[r²SCAN+rVV10] rhombohedral AgBiGe3Te5 in R3m: atomic volume = 27.7 Å³/atom
[r²SCAN+rVV10] tetragonal LiNSr in P42/mmc: atomic volume = 17.9 Å³/atom
[r2SCAN] monoclinic C2O2Tl in C2/m: atomic volume = 16.6 Å³/atom
[r²SCAN+rVV10] cubic H6LiNaSr2 in Fm-3m: atomic volume = 12.1 Å³/atom
[r2SCAN] tetragonal lithium gallium hydride in I-4: atomic volume = 14.1 Å³/atom
[r²SCAN+rVV10] rhombohedral Cl6Na2Pt in R-3: atomic volume = 23.2 Å³/atom
[r2SCAN] K2Dy3O(BO3)3 in Cm: atomic volume = 13.1 Å³/atom
[r²SCAN+rVV10] tetragonal LiO8S2Sc in P-4: atomic volume = 16.2 Å³/atom
[PBEsol] orthorhombic H2IrMg2 in Cmcm: atomic volume = 13.0 Å³/atom
[r²SCAN+rVV10] rhombohedral As2InRb3 in R-3m: atomic volume = 41.7 Å³/atom
[r2SCAN] orthorhombic LaPd in Cmcm: atomic volume = 25.6 Å³/atom
[r2SCAN] orthorhombic BaIn4P in Cmmm: atomic volume = 28.8 Å³/atom
[r2SCAN] B4P4N4Se3 in C2/m: atomic volume = 21.3 Å³/atom
[r²SCAN+rVV10] Li2CdSe2 in P3m1: atomic volume = 21.0 Å³/atom
[r2SCAN] tetragonal B5CRb in P4/nmm: atomic volume = 10.4 Å³/atom
[r²SCAN+rVV10] monoclinic Ba5Ge2S19Zr5 in P21/m: atomic volume = 24.4 Å³/atom
[PBEsol] NaErMg2 in Fm-3m: atomic volume = 26.4 Å³/atom
[PBEsol] monoclinic B4F16Li3Na in P2/m: atomic volume = 11.2 Å³/atom
[r2SCAN] tetragonal IrZn2 in P4/mmm: atomic volume = 16.7 Å³/atom
[PBEsol] tetragonal N6Th3Ti2 in I4/mmm: atomic volume = 13.6 Å³/atom
[r2SCAN] Cs2InF5 in P4/mmm: atomic volume = 23.6 Å³/atom
[r2SCAN] MnP-type RhSb: atomic volume = 18.6 Å³/atom [experimental value: volume = 18.26 Å³/atom (diffraction)]
[r²SCAN+rVV10] K2CaSnTe4 in I-42m: atomic volume = 35.2 Å³/atom
[r2SCAN] hexagonal titanium phosphide in P63/mmc: atomic volume = 15.8 Å³/atom